{"compound": "CsTeSe3", "space_group": "P21/c", "method": "HSE06", "calculated lowest direct bandgap [eV]": 1.60, "calculated E_gap with SO coupling [eV]": 1.25}
{"compound": "cubic perovskite HfSrO₃", "experimental value": "HfSrO3 (Pnma): band gap = 6.1 eV (film, spectroscopic ellipsometry)", "method": "HSE06", "calculated lowest direct bandgap [eV]": 5.65}
{"compound": "MnAg₃F₇", "space_group": "P4/mnc, tetragonal", "method": "HSE06", "calculated lowest direct bandgap [eV]": 2.51, "calculated E_gap with SO coupling [eV]": 2.46}
{"compound": "BaCoO2", "space_group": "P3121", "method": "HSE06", "calculated lowest direct bandgap [eV]": 2.80, "ρ_calc [g/cm³]": 5.66, "E_hull (compound itself excluded from the hull) [meV/atom]": -11}
{"compound": "Ga₂InN₃", "space_group": "Cmc2₁, orthorhombic", "method": "HSE06", "calculated lowest direct bandgap [eV]": 2.20}
{"compound": "Al₃Sr₃N₅", "space_group": "P-1, triclinic", "method": "HSE06", "calculated lowest direct bandgap [eV]": 3.58, "calculated E_gap with SO coupling [eV]": 3.38, "ρ_calc [g/cm³]": 4.29, "E_hull (compound itself excluded from the hull) [meV/atom]": -3}
{"compound": "Cu2MgGeTe4", "space_group": "I-42m", "method": "HSE06", "calculated lowest direct bandgap [eV]": 0.94, "calculated E_gap with SO coupling [eV]": 0.66}
{"compound": "Heusler SnTiRu₂", "space_group": "Fm-3m, cubic", "method": "HSE06", "calculated lowest direct bandgap [eV]": 0.72, "calculated E_gap with SO coupling [eV]": 0.65}
{"compound": "YAM (Al₂Y₄O₉)", "experimental value": "density = 4.497 g/cm³ (ceramic, 99.5% dense, spark plasma sintered at 1800 C, Archimedes)", "method": "PBE0", "calculated lowest direct bandgap [eV]": 6.82, "ρ_calc [g/cm³]": 4.53, "E_hull (compound itself excluded from the hull) [meV/atom]": 13}
{"compound": "ordered Mg₀.₂₅Zn₀.₇₅Se", "space_group": "I-42m, tetragonal", "method": "HSE06", "calculated lowest direct bandgap [eV]": 2.68, "calculated E_gap with SO coupling [eV]": 2.54}
{"compound": "stannite CdCu₂SiTe₄", "space_group": "I-42m, tetragonal", "method": "HSE06", "calculated lowest direct bandgap [eV]": 1.29}
{"compound": "HgCdPCl", "space_group": "Pmma", "method": "HSE06", "calculated lowest direct bandgap [eV]": 2.60, "calculated E_gap with SO coupling [eV]": 2.61}
{"compound": "Ti₂In₂O₇", "space_group": "C2/m, monoclinic", "method": "HSE06", "calculated lowest direct bandgap [eV]": 4.93}
{"compound": "CuC₃N₃H₄Br", "space_group": "P-1, triclinic", "method": "HSE06", "calculated lowest direct bandgap [eV]": 3.92}
{"compound": "Ag₂Sr₅O₈", "space_group": "I4/mmm, tetragonal", "method": "HSE06", "calculated lowest direct bandgap [eV]": 2.34}
{"compound": "ZnAlSbTe", "space_group": "R3m", "method": "HSE06", "calculated lowest direct bandgap [eV]": 0.09}